DFT results

1. PtV3N (C2/m), (100) facet, film thickness 4.4 Å: r²SCAN workfunction 4.78 eV
2. GaSrP (Pnma), Te-for-P substitution (TeP), substitution level 1/8: PBEsol (remark: doubtful) substitution energy E_sub 0.40 eV
3. CdGeN2 (cadmium germanium nitride), thin (010)-oriented layer, film thickness ~14 Å, plane indexed on the ordered lattice, Hg replacing the outermost Cd atoms: HSE06 ionization energy 6.49 eV
4. Nb2Mo3 (R-3m), neutral Mo vacancy (next to 4 Mo and 4 Nb), 35-atom cell, Nb-rich: MACE-MPA-0 (machine-learned potential) defect formation enthalpy ΔHf 3.19 eV
5. Ti8C4N (R-3m), W-for-Ti substitution (WTi) (4-fold site), substitution level 1/16: PBEsol unit cell dimension a 6.043 angstrom, c-axis lattice parameter 14.55 angstrom, mean distance between the dopant and its 4 nearest neighbours 2.103 angstrom, ΔV_atom/V_atom -0.557 %
6. GaV2C MAX phase, Fe-for-vanadium substitution (Fe_V), 6.25% Fe doping: r²SCAN (remark: doubtful) net spin magnetic moment per cell 2.259 μ_B
7. Sn2Zn2Sr (P2_1/m), (100) facet, film thickness 4.7 Å: r²SCAN workfunction 3.79 eV
8. FrLiZnPo2 (I-4m2), (100) surface, 6.8 Å film: r²SCAN+D3(BJ)-ATM computed energy band gap 1.06 eV
9. NiNbAs (Pnma), (001) facet, film thickness 7.2 Å: r²SCAN+rVV10 surface formation energy 2.14 J/m^2
10. PbSnO3 (R-3), Al substituting for Sn, 1 in 8: HSE06 computed largest spacing between adjacent energy levels near the Fermi level 4.060 eV, computed energy of the lowest unoccupied state relative to the highest occupied state 0.000 eV [measured: undoped PbSnO3 (Fd-3m): band gap = 2.8 eV (powder, UV-vis diffuse reflectance)]
11. PbAgCsF6 (P312), neutral interstitial Li (Li_i), calculated in a cell of 27 atoms: HSE06 computed largest spacing between adjacent energy levels near the Fermi level 1.260 eV, computed energy of the lowest unoccupied state relative to the highest occupied state 1.260 eV, largest local magnetic moment (spin contribution) 0.230 μ_B
12. CuZr2Hf (P4/mmm), (110) facet, film thickness 4.4 Å: HSE06 DOS near EF (about ±0.2 eV) 0.669 states/eV per atom
13. Sr2Pt4CuAl3 (P-4m2), Li substituting for Cu, 1 in 4: HSE06 DOS near EF (about ±0.4 eV) 0.374 states/eV per atom
14. Sc2PBi (R-3m): PBEsol lowest Γ-point phonon frequency excluding acoustic modes (imaginary reported as negative) 108.6 cm-1
15. α-cobalt metal (P6_3/mmc), Ge on a lattice site (GeCo), substitution level 1/36: PBEsol DOS near EF (about ±0.4 eV) 0.995 states/eV per atom, spin polarization near EF -43.01 %, largest local magnetic moment (spin contribution) 1.665 μ_B
16. Nb3CN2 (P2_1): PBEsol (remark: doubtful: it relaxed to a cell whose proportions differ from the given one's by over 8%) θD from the mean sound velocity 720.8 K